Simulation summary

Formula & Space group & System & experimental value & Functional & Result \\
\hline
ZrNi$_2$In$_5$ & I4/mmm & (001) in-plane biaxial strain of +0.5% & - & r2SCAN & density of states within about 0.2 eV of the Fermi level 0.363 states/eV per atom; energy relative to the unstrained cell 0.466 meV/atom; mean in-plane stress, positive in tension 0.738 GPa \\
ZrNi4Sb & F-43m & +1.2% biaxial strain in the (001) plane & - & HSE03 & density of states within about 0.2 eV of the Fermi level 0.143 states/eV per atom; spin polarisation near the Fermi level -3.06 %; largest spin moment on one atom 0.464 μB \\
CdCoO$_2$ & P4/mmm & - & - & PBEsol & density of states within about 0.2 eV of the Fermi level 1.123 states/eV per atom; mean Fermi velocity 1.041 10⁵ m/s; spin polarisation near the Fermi level -95.65 %; shear modulus (Hill average) 38.19 GPa; Young's modulus (Hill average) 106.5 GPa; elastic constant C11 225.9 GPa \\
NaFeP & P4/nmm & at a pressure of 1.5 GPa & - & rSCAN & density of states within about 0.2 eV of the Fermi level 0.370 states/eV per atom \\
Fe3Ge & Pm-3m & spins parallel & Fe3Ge (Pm-3m): ordered moment 2.2 μB (for Fe, magnetization and Mossbauer spectroscopy) & HSE06 & density of states within about 0.2 eV of the Fermi level 0.232 states/eV per atom; spin polarisation near the Fermi level -1.77 %; largest spin moment on one atom 2.817 μB \\
Mn$_2$FeNi$_2$CoAl$_2$ & P$\bar{4}$m2 & - & - & PBEsol & density of states within about 0.2 eV of the Fermi level 0.561 states/eV per atom; spin polarisation near the Fermi level 48.88 %; shear modulus (Hill average) 97.50 GPa; Young's modulus (Hill average) 250.9 GPa; elastic constant C11 364.4 GPa; elastic constant C12 62.39 GPa \\
Hf$_5$RhCo$_4$ & P4/mmm & - & - & PBEsol & density of states within about 0.2 eV of the Fermi level 0.988 states/eV per atom \\
Mg4Pt2GaSn & P-6m2 & - & - & PBEsol & density of states within about 0.2 eV of the Fermi level 0.183 states/eV per atom \\
Zr2Ni4ZnAl & P-3m1 & - & - & M06-SX & density of states within about 0.2 eV of the Fermi level 0.428 states/eV per atom \\
ZnPbH6 & R-3m & - & - & vdW-DF-cx & density of states within about 0.2 eV of the Fermi level 0.186 states/eV per atom \\
NbPd$_2$ & Immm & (001) biaxial strain, ε$_∥$ = +2.4%, ε$_⊥$ = 0 & - & r²SCAN+SOC & density of states within about 0.2 eV of the Fermi level 0.630 states/eV per atom; mean Fermi velocity 5.276 10⁵ m/s; energy relative to the unstrained cell 25.49 meV/atom; mean in-plane stress, positive in tension 10.18 GPa \\
Zr$_4$SnC$_2$Se & P$\bar{6}$m2 & - & - & LDA & density of states within about 0.2 eV of the Fermi level 0.365 states/eV per atom \\